Computed values

thorite (thorium(IV) silicate) / r²SCAN (remark: without LO-TO splitting) / top zone-centre optical mode 921 cm^-1
ClGeI2Tl (space group Cm, No. 8) / r²SCAN, of the electrons alone, at long wavelengths / birefringence δ 0.873 / refractive index 2.804
K2O11Si4Ti (space group I4, No. 79) / r²SCAN / cell volume per atom 13.8 Å³ per atom
caesium trifluoride (space group Pa-3, No. 205) / r²SCAN with independent particles and HSE06's gap, where absorption reaches 1 per μm / optical absorption edge taken at α = 1 μm⁻¹ 4.58 eV
As2Li2Si (space group P-4m2, No. 115) / r²SCAN / calculated density 3.47 g/cm3 / cohesive energy 3.06 eV atom⁻¹
yttrium bismuth copper sulfide YBiCu2S4 (space group P2/m, No. 10) / r²SCAN (remark: without LO-TO splitting) / top zone-centre optical mode 328 cm^-1
As5CuHgSi3 (space group P1, No. 1) / r²SCAN / calculated density 5.49 g/cm3 / energy relative to competing phases 31 meV per atom / cohesive energy 3.34 eV atom⁻¹
cesium telluride Cs2Te2 (space group Immm, No. 71) / G0W0 with spin-orbit coupling / calculated energy gap 2.57 eV
potassium lead tin oxide K2PbSnO3 (space group R3, No. 146) / r²SCAN with spin-orbit coupling / proportion of conduction band edge spin polarization along one axis, r2SCAN meta-GGA 100 % / proportion of spin along one axis at the top of the valence band (r2SCAN meta-GGA) 50 % / r2SCAN VBM valley splitting 0.000 meV
Cs2CuSbCl6 (space group Fm-3m) / an optimally tuned hybrid (PBE-based, with a spin-orbit correction) / calculated smallest vertical gap minus fundamental gap at the optimally tuned hybrid level 1.00 eV
Cl6TeTl2 (space group R-3, No. 148) / HSE06 / calculated energy gap 3.20 eV
mercury phosphide HgP4 (space group P2/m, No. 10) / HSE06 / calculated E_g (direct) 0.92 eV
CdInGaSe4 (space group I-4) / r²SCAN+rVV10 with independent particles and r²SCAN+rVV10's gap, where absorption reaches 1 per μm / optical absorption edge taken at α = 1 μm⁻¹ 1.42 eV
La-Lu compound La7Lu (space group P-6m2, No. 187) / PBEsol, Reuss's bound at 300 K / Reuss-averaged bulk modulus at 300 K (PBEsol) 28.2 GPa
hexagonal lanthanum trichloride / HSE06 / calculated E_g (direct) 5.77 eV [experimental value: band gap = 7.0 eV]
ordered Cs0.5Rb0.5CuO (space group Amm2, No. 38) / HSE06 / calculated energy gap 2.23 eV